Simulation summary

rhombohedral ordered Hf0.5Zr0.5C (space group R-3m), (10-10) surface, 4.7 Å film by DFT (r2SCAN) → density of electronic states g(E) within roughly 0.2 eV on either side of the Fermi level 0.825 states/eV per atom
IrMoO5 (space group Amm2), neutral Ir vacancy, under +1.2% of biaxial strain in the (001) plane (on the ordered crystal's own axes), 28-atom cell by LAK → density of electronic states g(E) within roughly 0.4 eV on either side of the Fermi level 0.254 states/eV per atom
monoclinic InAgHf4 (space group C2/m), (100) surface, 17.5 Å film by DFT-PBE → mean nearest-neighbour distance 3.004 Å, slab thickness between the outermost nuclei 15.47 Å, shortest nearest-neighbor distance 2.968 Å
orthorhombic MnP by CHGNet 0.3.0 (machine-learned potential) → V/N 11.9 Å3/atom [experiment: volume 12.34 Å³/atom (diffraction)]
trigonal ordered CdSe0.125S0.375Te0.5 (space group P3m1) by hybrid DFT (HSE06) (remark: doubtful: it includes the strain energy of another functional's geometry) → alloy formation enthalpy from the P3m1 parent compounds Cd2STe and Cd2SeTe -0.176 meV per atom
ordered SnSe1.5S0.5, two-dimensional crystal by DFT-PBE (remark: doubtful: it includes the strain energy of another functional's geometry) → mixing energy relative to isostructural SnS2 and SnSe2 sheets 4.914 meV per atom
sodalite-type Al6Ca4O13 by PW91 (remark: doubtful: it includes the strain energy of another functional's geometry) → formation enthalpy -3.07 eV per atom
hexagonal VMoS4 (space group P-6m2), point defect As_S (next to 3 V), 25% As by PBE+D3(BJ) → length of lattice vector a 3.083 Å, c 12.45 Å, mean distance between the dopant and its 3 nearest neighbours 2.651 Å, relative change in volume per atom 1.378 %
hexagonal ordered TiSi0.5Ge0.5 (space group P-6m2), (010) surface, 3.5 Å film by DFT-PBE → vacuum work function 4.17 eV
monoclinic WNbTa2O6 (space group Cm) by DFT-PBEsol → ρ 10.90 g/cm3, mean nearest-neighbour distance 2.062 Å, length of lattice vector a 11.84 Å, lattice parameter b 2.769 Å, c 7.466 Å, conventional-cell β 113.9 degrees
AlCo3 (space group Pm-3m) by EAM (force field) → incompressibility 133 GPa
zinc-blende GdO, point defect Zr_Gd, 1 in 16 by DFT (r2SCAN) → density of electronic states g(E) within roughly 0.4 eV on either side of the Fermi level 0.245 states/eV per atom, spin polarisation in the vicinity of the Fermi level -14.02 %, M_tot per cell 120 Bohr magnetons, maximum local spin moment 7.002 Bohr magnetons
BiPd (space group P63/mmc), (11-20) surface, 8.5 Å film by DFT-PBE (remark: doubtful) → density of electronic states g(E) within roughly 0.2 eV on either side of the Fermi level 0.569 states/eV per atom
monoclinic ordered Ga0.2Al0.8P0.8As0.2 (space group Cm), (010) surface, 7.9 Å film by HSE06@PBE → IP 6.06 eV
monoclinic ZnMg2O3 (space group C2/m), (010) surface, 4.5 Å film by DFT-PBE → mean nearest-neighbour distance 2.034 Å, slab thickness between the outermost nuclei 2.905 Å, shortest nearest-neighbor distance 2.009 Å
trigonal WNbSe2Te2 (space group P3m1), point defect As_Se (next to 3 Nb), 12.5% As by vdW-DF (remark: doubtful: the average over energy may be far from the value at the Fermi level itself, and can even change the other way) → density of electronic states g(E) within roughly 0.4 eV on either side of the Fermi level 0.453 states/eV per atom